Simulation summary

| compound | space group | system | functional | calculated min. direct gap [eV] | experiment |
|---|---|---|---|---|---|
| Mg2 Pb4 S5 Se1 | P3m1, no. 156 | on the lattice of Mg2Hg4S5Se | MS2 | 1.042 | - |
| cubic diamond (carbon) | - | - | HSE06@PBE | 6.898 | smallest direct gap 7.3 eV (diamond, 298 K) |
| β-trisilicon tetranitride | - | -0.5% uniaxial strain along [0001] | DFT (PBEsol) | 4.425 | unstrained Si3N4 (Fd-3m): band gap 5.05 eV |
| Mg1 O4 Zn3 | Cm, no. 8 | - | DFT-LDA | 1.228 | Mg1 O4 Zn3 (alloy, P63mc): band gap 3.83 eV (film, optical absorption) |
| germanium(IV) oxide (GeO₂) | C2/c, no. 15 | - | DFT (PBEsol) | 2.989 | GeO2 (rutile, P42/mnm): optical gap 5.35 eV (direct-allowed transition) |
| Cd4 Se1 Te3 | P3m1, no. 156 | -2% biaxial strain in the (0001) plane | HSE06@PBE | 0.965 | - |
| Ga2 Mg4 O7 | P6₃/mmc, no. 194 | - | r²SCAN+rVV10 | 3.347 | - |
| trimagnesium diarsenide (Mg₃As₂) | Pn3̄m, no. 224 | +2.4% biaxial strain in the (001) plane | r2SCAN meta-GGA | 1.073 | unstrained Mg3As2 (cubic, Ia-3): band gap 2.6 eV |